Computed values

With DFT-HSE06, we obtain for CoPdNi2N (P4/mmm) a lowest zone-center optical phonon frequency (negative if imaginary) of 80.31 cm⁻¹.
With DFT-HSE06, we obtain for GeO2 (Pa-3) a formation energy per atom of -1.4 eV per atom. In the lab, GeO2 (phase not stated) shows a formation enthalpy of -580 kJ/mol (298 K).
Calculations on lithium bifluoride (R-3m) with DFT (LDA) (remark: doubtful: it includes the strain energy of another functional's geometry) yield a formation energy per atom of -2.6 eV per atom. As measured, it has a formation enthalpy of -225.22 kcal/mol (298 K).
With LDA (VWN), we obtain for Ba2SrCaS4 (P2/m) a computed E_gap of 2.0 eV.
Calculations on In4SnO8 (C2/m) with B3LYP yield a computed E_gap of 3.0 eV.
Calculations on CoNi3 (R-3m) (+1.6% biaxial strain in the (0001) plane) with DFT-r2SCAN yield a computed E_gap of 0.0 eV.
Calculations on MgInAl (Imma) with HISS (remark: doubtful) yield a D(E) averaged from about 0.2 eV below to about 0.2 eV above E_F of 0.357 states/eV per atom.
With DFT-r2SCAN, we obtain for IrPdCuAl (F-43m) (-0.5% uniaxial strain along [110]) a D(E) averaged from about 0.2 eV below to about 0.2 eV above E_F of 0.354 states/eV per atom, a mean Fermi velocity ⟨v_F⟩ of 5.749 10⁵ m/s, a total energy per atom referenced to zero strain of 0.218 meV per atom and a stress along the uniaxial loading direction (positive for tension) of -1.078 GPa.
With AM05, we obtain for MgCdHg2S4 (Pm) (remark: doubtful: it includes the strain energy of another functional's geometry) an excess enthalpy over a mechanical mixture of Pmc21 MgHgS2 and Pmc21 CdHgS2 of 1.880 meV per atom.
Calculations on Cd2Ge2AsP3 (C2) with DD-r²SCANH yield a computed E_gap of 1.4 eV.
Calculations on BaAg2P4 (Fddd) with DFT-HSE06 yield a formation energy per atom of -0.3 eV per atom.
With DFT-HSE06, we obtain for CoBi2O6 (P-31m) (under uniaxial strain of +1.6% in the [0001] direction) a maximum site-projected spin moment of 2.761 μ_B.
Calculations on BaCa3Ag4Sn4 (C2) with rev-vdW-DF2 (remark: doubtful: it includes the strain energy of another functional's geometry) yield an excess enthalpy over a mechanical mixture of Imm2 BaAgSn and Imm2 CaAgSn of 18.59 meV per atom.
With rVV10, we obtain for InCl2I (C2/m) a lowest zone-center optical phonon frequency (negative if imaginary) of -26.09 cm⁻¹.
With optB88-vdW, we obtain for MoIr (P4/mmm) an atomic volume of 15 Å³ per atom. Measurements on MoIr (Pmma) find a volume of 14.64 Å³/atom (diffraction).
With r²SCAN+D4, we obtain for RbAcTe2 (P63/mmc) a computed E_gap of 2.3 eV.
Calculations on CaCdSn2P4 (I-4) with WC (remark: doubtful: it includes the strain energy of another functional's geometry) yield a formation energy per atom of -0.2 eV per atom.
Calculations on Ga2PBi (P3m1) with LDA (VWN) yield a D(E) averaged from about 0.2 eV below to about 0.2 eV above E_F of 0.167 states/eV per atom and a mean Fermi velocity ⟨v_F⟩ of 3.498 10⁵ m/s.
Calculations on Sn4SSe3 (R-3m) (under uniaxial strain of -1.2% in the [1-100] direction) with DFT-PBEsol yield an atomic volume of 26 Å³ per atom.
With MS1, we obtain for MgLaYAl (F-43m) an atomic volume of 27 Å³ per atom.
Calculations on lanthanum indate (P63/mmc) (uniaxial [11-20] strain of -3%, laterally clamped) with DFT-PBEsol (remark: without LO-TO splitting) yield an ω_max(Γ) of 637 cm⁻¹.
With DFT-r2SCAN, we obtain for InGa4Sb3As2 (R3m) a lowest zone-center optical phonon frequency (negative if imaginary) of 30.77 cm⁻¹.
Calculations on SrCaAu2Zn (Imm2) with DFT-PBEsol yield an elastic Debye temperature θ_D of 179.7 K.
Calculations on Al3PAs2 (P63mc) (under uniaxial strain of -3% in the [1-100] direction) with DFT-r2SCAN yield an atomic volume of 22 Å³ per atom.
Calculations on Bi4O7 (P-1) (+2% (001) biaxial strain) with DFT-PBEsol yield a lowest zone-center optical phonon frequency (negative if imaginary) of 39.62 cm⁻¹.
With HSE06+D3(BJ), we obtain for SiGe3S4Se4 (Imm2) a computed E_gap of 2.2 eV.
With DFT-r2SCAN, we obtain for Sc2SiSe (R-3m) a ρ_ab (phonon-limited, 300 K) of 21.04 μΩ cm, a phonon-limited resistivity along the c axis at 300 K of 26.05 μΩ cm, an e-ph coupling constant of 0.134 and an average distance an electron travels between collisions at 300 K of 19.09 nm.
With DFT-PBEsol, we obtain for Na2TeF6 (P-31m) (remark: without LO-TO splitting) an ω_max(Γ) of 509 cm⁻¹.
Calculations on TiMo3Si2C6 (P3m1) (under uniaxial strain of -0.75% in the [0001] direction) with HISS+SOC yield a computed E_gap of 0.0 eV.
Calculations on Sc3Pt2Al (Immm) with DFT (LDA) yield an atomic volume of 18 Å³ per atom.
With DFT (LDA), we obtain for orthorhombic strontium plumbate (Pnma) (remark: doubtful: it includes the strain energy of another functional's geometry) a formation energy per atom of -2.1 eV per atom. In experiments on SrPbO3 (Pnma), the formation enthalpy is -949.4 kJ/mol (powder, 298.15 K, isoperibol solution calorimetry in 6M HCl).
With DFT-HSE06, we obtain for Li2TlBiO4 (I-42m) a formation energy per atom of -1.3 eV per atom.